Computed values

Within HISS, an As atom occupying a S lattice site (site 2 of 2) in a sheet of Mo3S2Se4 (16.7% As) is found to have a theoretical largest Eg near the Fermi energy of 1.333 eV, a theoretical HOMO-LUMO energy gap ΔEHL of 0.508 eV, a total spin moment per cell of 1 μ_B and a maximum spin magnetic moment on a single atom of 0.203 μ_B.
Within r2SCAN, a Hg atom occupying an Au lattice site (site 2 of 2) in Ba6IrPtAu2 [R3] (12.5% Hg) is found to have a lattice parameter a of 8.032 angstrom, a cell parameter along the c axis of 21.97 angstrom, a mean distance between the dopant and its 6 nearest neighbours of 3.446 angstrom and a relative change in volume per atom of 0.637 %.
The (001) surface of WNi8 [I4/mmm] (3.5 Å film) was studied in WC (remark: doubtful: it includes the strain energy of another functional's geometry), where its E_surf equals 3.2 J/m2.
Within RPA@r2SCAN, CsRbH2BrCl3 [C2] is found to have a ΔEf of -1.4 eV atom⁻¹.
the scandium monoxide(11-20) surface [R-3m] (9.8 Å film) was studied in MACE-MPA-0+D3(BJ) (machine-learned potential), where its E_surf equals 1.1 J/m2.
the MnPd4(110) surface [I4/m] (4.3 Å film) was studied in r2SCAN+SOC (remark: not the ground state), where its theoretical band gap equals 0.0 eV.
Within PBEsol, RbTcF6 [R-3m] is found to have an average volume per atom of 16 Å³ per atom.
Experimentally, undoped BiSCl (Pnma) has a band gap of 1.9 eV (powder). Within PBEsol+D3, a Mg atom occupying a Bi lattice site in demicheleite-(Cl) (bismuth sulfochloride) (12.5% Mg) is found to have a theoretical largest Eg near the Fermi energy of 1.555 eV and a theoretical HOMO-LUMO energy gap ΔEHL of 0.000 eV.
Experiment gives SiO2 (phase not stated) a band gap of 9.0 eV (indirect). silica [P6_322] was studied in PBEsol+D3(BJ), where its theoretical band gap equals 6.4 eV.
Na4InRh3Se8 [R-3m] was studied in PET-OMat-S (machine-learned potential), where its average volume per atom equals 22 Å³ per atom.
Experiment gives CdTe (F-43m) a volume of 34.01 Å³/atom (diffraction). Within PBEsol, rock salt cadmium telluride is found to have an average volume per atom of 27 Å³ per atom.
A neutral Ir vacancy (site 1 of 2) in Hf2FeIr2CuGa2 [P-4m2] (32-atom cell) was studied in r2SCAN, where its mean outward relaxation of the nearest neighbours around the defect equals -0.091 angstrom and its maximum host-atom displacement equals 0.143 angstrom.
Within PBEsol, YPd6Sb [P4/mmm] is found to have a mean density of states in a window of roughly ±0.4 eV centred on EF of 0.431 states/eV per atom.
Within r2SCAN, an As atom occupying an O lattice site (site 6 of 6) in ordered SrHf0.75Zr0.25O3 [P-1] (1 in 24) (remark: doubtful: two programs disagree under PBEsol) is found to have a substitutional energy of 8.5 eV.
Within HSE06, Ba substituting for La in LaRuPdSi2 [I-4m2] (1 in 9) is found to have a substitutional energy of 1.9 eV.
Ti2TaMo3 [P3m1] was studied in HSEsol, where its mean density of states in a window of roughly ±0.2 eV centred on EF equals 0.722 states/eV per atom.
Within r2SCAN, Ge substituting for Bi (11-fold site) in a sheet of CuBi (1 in 16) is found to have a lattice parameter a of 4.222 angstrom, a lattice parameter b of 5.082 angstrom, a distance between the outermost atomic planes of 5.005 angstrom, a mean distance between the dopant and its 11 nearest neighbours of 3.010 angstrom and a relative change in area per atom of -1.343 %.
Within rev-vdW-DF2, a Bi atom occupying a Se lattice site (site 4 of 4) in 4Ha-niobium diselenide (1 in 24) (remark: doubtful: the average over energy may be far from the value at the Fermi level itself, and can even change the other way) is found to have a mean density of states in a window of roughly ±0.4 eV centred on EF of 0.752 states/eV per atom.
A neutral Na monovacancy (site 3 of 4) in Na4CoO4 [P-1] (36-atom cell) was studied in r2SCAN+rVV10 (remark: not the ground state), where its total spin moment per cell equals 19 μ_B and its maximum spin magnetic moment on a single atom equals 3.072 μ_B.
The (110) surface of Pt5Al [P4/mmm] (3.9 Å film) was studied in r2SCAN, where its mean density of states in a window of roughly ±0.2 eV centred on EF equals 1.096 states/eV per atom.
Within optB88-vdW, the MgTi4Rh5(110) surface [P4/mmm] (6.6 Å film) is found to have a workfunction of 4.1 eV.
Within r2SCAN, a neutral Al-on-Pt antisite in CaPtPdAl2 [P4/nmm] (40-atom cell) is found to have a mean outward relaxation of the nearest neighbours around the defect of 0.084 angstrom and a maximum host-atom displacement of 0.256 angstrom.
The (110) surface of V2Au3 [P4/nmm] (4.6 Å film) was studied in PBEsol (remark: not the ground state), where its average nearest-neighbor distance ⟨dNN⟩ equals 2.541 angstrom, its film thickness t from the outermost nuclear positions equals 2.684 angstrom and its shortest interatomic distance equals 2.155 angstrom.
LaNi2GeN [Cmcm] was studied in PBEsol+DMFT, where its largest long-lived d-shell local moment in the paramagnetic state equals 0.081 μ_B, its largest instantaneous d-shell magnetic moment equals 1.057 μ_B and its quasiparticle mass enhancement 1/Z equals 1.330.